{"compound": "GaZnAgS3", "space_group": "Cm", "method": "rev-vdW-DF2", "computed band gap Eg [eV]": 0.66}
{"compound": "1T-niobium diselenide", "system": "under an applied pressure of 2 GPa", "method": "HSE06+D3(BJ)", "computed band gap Eg [eV]": 0.00, "observed": "NbSe2 (2H, P63/mmc) at ambient pressure: band gap = 0 eV (a metal, no gap)"}
{"compound": "Rb2CdZnF6", "space_group": "Fm-3m", "method": "CAM-B3LYP", "computed band gap Eg [eV]": 8.82}
{"compound": "BiAlSr2O6", "space_group": "I4/m", "method": "r2SCAN0", "computed band gap Eg [eV]": 3.56}
{"compound": "Li2ZrO3", "space_group": "C2/c", "method": "CAM-B3LYP", "computed band gap Eg [eV]": 9.42, "observed": "smallest direct gap = 5.5 eV (powder, UV-vis diffuse reflectance)"}
{"compound": "LiNbO3-type ZnSnO3", "space_group": "R3c", "method": "DFT-HSE06", "computed band gap Eg [eV]": 3.20, "observed": "band gap = 3.4 eV"}
{"compound": "Hf3Te", "space_group": "Pm-3m", "method": "optB88-vdW", "computed band gap Eg [eV]": 0.00}
{"compound": "PdPtTa2", "space_group": "Amm2", "system": "lattice fixed to that of Zr2PtPd", "method": "HISS", "computed band gap Eg [eV]": 0.00}